DyZnGa [Pnma] by r²SCAN -> bulk modulus 73 GPa
Sc$_{3}$Os$_{2}$IrGe$_{2}$B (111) [Amm2] by r²SCAN -> surface energy 2.07 J/m2
Hf$_{16}$N$_{15}$ [Im-3m] by r²SCAN -> density 13.74 g/cm³, energy above competing phases 32 meV/atom, cohesive energy 7.44 eV/atom, states at Fermi level 0.25 per eV per atom
Ca$_{2}$TeF$_{2}$ [P-3m1] by HSE06 -> calculated least direct gap 2.40 eV, calculated band gap with spin-orbit coupling 2.09 eV
BeGe4O9 [P21/m], temperature: 300 by Boltzmann equation in the hybrid HSE06 -> mean lattice thermal conductivity at 300 K by the Boltzmann equation in HSE06 26.50 W/(m K), lattice thermal conductivity in HSE06 at 300 K in the worst direction 14.7 W/(m K), ratio of the best direction's lattice thermal conductivity to the worst's at 300 K by the Boltzmann equation in HSE06 2.86, mean width of the phonons, as a share of their frequency, at 300 K by the Boltzmann equation in HSE06 0.88 %, share of the lattice thermal conductivity that is tunnelling between modes at 300 K by the Boltzmann equation in HSE06 2.36 %
ScWO$_{4}$ [Cmmm] by Boltzmann equation in r2SCAN+U -> share of the lattice thermal conductivity that is tunnelling between modes at 300 K by the Boltzmann equation in r2SCAN+U 1.63 %, mean width of the phonons, as a share of their frequency, at 300 K by the Boltzmann equation in r2SCAN+U 1.62 %
AuPS$_{4}$ [P-1] by HSE06 -> calculated band gap 1.78 eV
Cu$_{5}$MgO$_{8}$ [I-4m2] by r2SCAN+U -> bulk modulus 175 GPa
Sr$_{6}$ScGa(BO$_{3}$)$_{6}$ (11-20) [R-3] by r²SCAN -> surface energy 1.03 J/m2
NaTh$_{2}$Si$_{6}$N$_{11}$ (001) [P4bm] by r²SCAN (remark: may be polar) -> surface energy 1.95 J/m2
NaCl-type ThSe by r²SCAN -> bulk modulus 107 GPa; vs experiment: bulk modulus 125 GPa (high-pressure X-ray diffraction)
TiVSi4 [F222] by r²SCAN -> shear modulus 134 GPa, Young's modulus 317 GPa
(NO)(PF$_{6}$) [P1] by HSE06+D3 -> volume 12.4 Å³/atom
GaSCl [Pnnm] by HSE06+D3 -> calculated band gap 4.37 eV
TiSnF$_{6}$ [P1] by r²SCAN -> net moment 0.00 μB/atom
NF3 [R3m] by r2SCAN+rVV10 -> density 2.18 g/cm³, energy above competing phases 7 meV/atom, cohesive energy 2.43 eV/atom
W4Re3CN2 [P-6m2] by r²SCAN -> volume 12.2 Å³/atom
Rb$_{2}$CdGeTe$_{4}$ [I-42m] by r2SCAN+rVV10 -> bulk modulus 21 GPa
TmCuO$_{2}$ [R-3m] by r2SCAN+U (remark: 4f moments left out) -> net moment 0.00 μB/atom
InMoSe$_{2}$ [P6$_{3}$/mmc], spin-orbit: if heavy by isotropic Eliashberg theory in r2SCAN -> superconducting temperature by isotropic Eliashberg theory in r2SCAN, with any correction for spin-orbit coupling 7.2 K
NaBiNb4O4F16 [C2] by r2SCANh -> energy of formation -3.15 eV/atom
BaZnF$_{4}$ [P2$_{1}$/c] by r²SCAN -> density 5.24 g/cm³, energy above competing phases 35 meV/atom, cohesive energy 4.55 eV/atom
Mg2InB2 [P63/mmc], spin-orbit: if heavy by phonons alone in r2SCAN, at 300 K -> phonon-limited resistivity at 300 K in r2SCAN, with any correction for spin-orbit coupling 11.92 μΩ cm, mean free path of electrons at 300 K in r2SCAN, with any correction for spin-orbit coupling 13.9 nm
Sr$_{2}$PtAs$_{2}$ [Immm] by r²SCAN -> net moment 0.00 μB/atom
Nb$_{2}$ON$_{2}$F [Cmmm] by r²SCAN -> density 5.80 g/cm³, energy above competing phases 16 meV/atom, cohesive energy 6.39 eV/atom, states at Fermi level 0.16 per eV per atom
CdGa$_{6}$As$_{4}$Se$_{4}$ [P-42m] by r2SCAN+rVV10 -> volume 23.9 Å³/atom
La2InH [P4/nmm] by LDA -> net moment 0.00 μB/atom
K$_{2}$Na$_{2}$CaP$_{14}$ [R-3] by HSE06 -> net moment 0.00 μB/atom
Sc$_{3}$Se$_{3}$S [I4$_{1}$32] by r²SCAN -> root-mean-square Fermi velocity 3.83 10⁵ m/s, plasma frequency along a 2.70 eV, plasma frequency along b 2.70 eV, plasma frequency along c 2.70 eV
Hg$_{9}$Po$_{4}$Se$_{5}$ [I-4m2] by r2SCAN+rVV10 -> energy of formation -0.12 eV/atom
Na3AlNb2O6 [R-3m] by r²SCAN -> shear modulus 109 GPa, Young's modulus 266 GPa
ZnI$_{2}$ (100) [Ibam] by r2SCAN+rVV10 -> surface energy 0.12 J/m2